First-principles data

DD-r2SCANH with spin-orbit coupling gives Li2TaSbO6 (P2/c) a calculated band gap of 6.3 eV.
HSE06 predicts that CsScI3 (P6_3/mmc) has a calculated band gap of 0.0 eV.
HSE06 gives Si3O4NF (Cm) a calculated band gap of 7.0 eV.
r2SCAN+rVV10 predicts that BaGaPbH (P3m1) has a calculated band gap of 0.0 eV.
r²SCAN predicts that LiTiIn4 (Pmmm) has a calculated band gap of 0.0 eV.
r²SCAN predicts that BaWO4 (I41/amd) has a calculated band gap of 5.0 eV.
r2SCAN+rVV10 predicts that RbB2F7 (C2) has a calculated band gap of 8.8 eV.
r2SCAN+rVV10 predicts that Zr3Ge (I-42m) has a calculated band gap of 0.0 eV. Experiment gives Zr3Ge (tP32 (Ti3P), P42/n) a band gap of 0 eV (a metal, no gap).
HSE06 gives GaAlCl6 (P312) a calculated band gap of 5.2 eV.
HSE06 gives LiSi7S (P-3m1) a calculated band gap of 1.2 eV.
HSE06 predicts that SnBi2Po2Te2 (R-3m) has a calculated band gap of 0.4 eV.
GW (G0W0@r2SCAN) predicts that potassium selenocyanate (KSeCN) (P2_1/c) (start: r²SCAN) has a calculated band gap of 6.6 eV.
HSE06 predicts that thorium nitride fluoride (ThNF) (P-3m1) has a calculated band gap of 3.3 eV. As measured, ThNF (R-3m) has a band gap of 3.0 eV (approximate experimental value).
r²SCAN gives RbTiF5 (Pmma) a calculated band gap of 4.7 eV.
r²SCAN gives Pt2Al2Ge (P-3m1) a calculated band gap of 0.0 eV.
G0W0 with spin-orbit coupling predicts that CaSbS2I (C2/m) has a calculated band gap of 2.2 eV.